We ran Tersoff (force field) on monoclinic ordered Ge0.625Si0.375 (#8) (+1.5% uniaxial deformation along [100]) and found that its atomic volume is 21.8 Å^3/atom. When HfZr2Ti2N5 (Immm) is calculated with PBEsol, the longest Hf–neighbour distance in the first coordination sphere is 2.213 angstrom. We ran LDA on monoclinic ordered Mg0.375Cd0.625O (#6) and found that its density is 5.611 g cm⁻³, its mean NN distance is 2.055 angstrom, its a is 5.943 angstrom, its unit cell dimension b is 3.413 angstrom, its c-axis length is 11.13 angstrom and its conventional unit-cell parameter β is 90.02 degrees. When Si0.5Ge0.5 (diamond-type random alloy, Fd-3m) is measured, the highest zone-centre phonon is 490 cm⁻¹ (film, 300 K, Raman scattering). When SiGe (I-4m2) is calculated with PBE (remark: without LO-TO splitting), the ω_max(Γ) is 460 1/cm. When orthorhombic Ti2SO (#44) is calculated with MACE-MPA-0 (machine-learned potential), the atomic volume is 13.5 Å^3/atom. We ran PBE on rhombohedral Na3AuO2 (#167) and found that its a is 6.959 angstrom, its c-axis length is 14.36 angstrom, its density is 4.929 g cm⁻³ and its mean NN distance is 2.192 angstrom. In the lab, Li2MnSiO4 (Pmn21) shows a volume of 10.52 Å³/atom (295 K, diffraction). When orthorhombic Li2MnSiO4 (#42) is calculated with PBEsol, the atomic volume is 10.4 Å^3/atom. When VAlO3 (R32) (+1.5% biaxial strain in the (0001) plane) is calculated with MACE-MPA-0 (machine-learned potential), the strain energy Es is 5.212 meV per atom and the mean biaxial stress (tension positive) is 5.700 GPa. In experiments on unstrained WPO5 (Pna21), the volume is 13.67 Å³/atom (diffraction). When orthorhombic WPO5 (#62) (-1% uniaxial deformation along [010]) is calculated with PET-OMAD-S (machine-learned potential), the atomic volume is 14.1 Å^3/atom. When InAl5 (P2/m) (+1.2% uniaxial strain along [001]) is calculated with PBE, the σ (uniaxial, tension positive) is 1.489 GPa. We ran RPBE on NaTl-type LiZn and found that its density of states within about 0.2 eV of the Fermi energy is 0.325 states/eV per atom and its mean magnitude of the group velocity on the Fermi surface is 9.812 10⁵ m/s. We ran PBE on monoclinic ScGa2AlS6 (#8) (under 3 GPa pressure) and found that its atomic volume is 20.2 Å^3/atom.